Compound  Symmetry  Case  Theory  Remark  Result  experimental value
Mo5Ti3  P4/mmm, #123  (110)-plane biaxial strain: +2.4%  DFT (r2SCAN)  -  volume 16.0 Å³ per atom  -
Hg3ZnSTe3  Pmm2, #25  -  DFT (LDA)  -  calculated band gap 0.00 eV  -
Ag2HgPbS2Te2  C2  -  DFT (r2SCAN)  -  volume 29.7 Å³ per atom  -
CsMnBr3  P63/mmc  +2% biaxial strain in the (0001) plane, other dimensions held  DFT (PBEsol)  not the ground state  mean electron effective mass 1.42 electron masses  -
SnC12Si  R3m, #160  -  GFN1-xTB (tight binding)  -  volume 7.4 Å³ per atom  -
Ag2Au7  P-31m, #162  -  SevenNet-l3i5 (machine-learned potential)  -  shear modulus (Hill average) 14.17 GPa; Young's modulus (Hill average) 40.96 GPa; elastic constant C11 156.3 GPa; elastic constant C12 120.6 GPa; elastic constant C13 108.7 GPa; elastic constant C33 136.4 GPa  -
C10HgMn2O10  P-1, #2  -  r²SCAN+rVV10  -  volume 14.7 Å³ per atom  volume = 16.19 Å³/atom (diffraction)
C15 HfNi2  Fd-3m  -  DFT (PBEsol)  -  volume 13.3 Å³ per atom  volume = 13.72 Å³/atom (diffraction)
In4ZnP4Se  R3m, #160  (0001)-plane biaxial strain: +2.4%  DFT (r2SCAN)  -  mean electron effective mass 0.07 electron masses  -
CrTi2CN2  Fmm2, #42  -  DFT (r2SCAN)  -  volume 9.5 Å³ per atom  -
SrCu3O4  Pm-3n  on the lattice of CaCu3O4  DFT (PBEsol)  -  density of states within about 0.4 eV of the Fermi level 0.398 states/eV per atom  -
Ag9Cu  C2/m  at 8 GPa  EAM (force field)  -  volume 15.6 Å³ per atom  -
Zn2Rh4TiMg  P4/mmm, #123  -  DFT (PBEsol)  without LO-TO splitting  highest zone-center phonon frequency 329 cm⁻¹  -
Al2Ga4P3As3  Pm, #6  +3.6% axial strain in the [100] direction  r²SCAN+D3(BJ)  -  mean electron effective mass 0.22 electron masses  -
Ga7InSe5S3  P3m1, #156  (0001)-plane biaxial strain: -4.5%  HSE06+D3  -  calculated band gap 2.38 eV  -
Ga3La4  R-3, #148  -  PET-OMAD-S (machine-learned potential)  -  lowest optical phonon at the zone centre (negative if imaginary) -31.93 cm⁻¹  -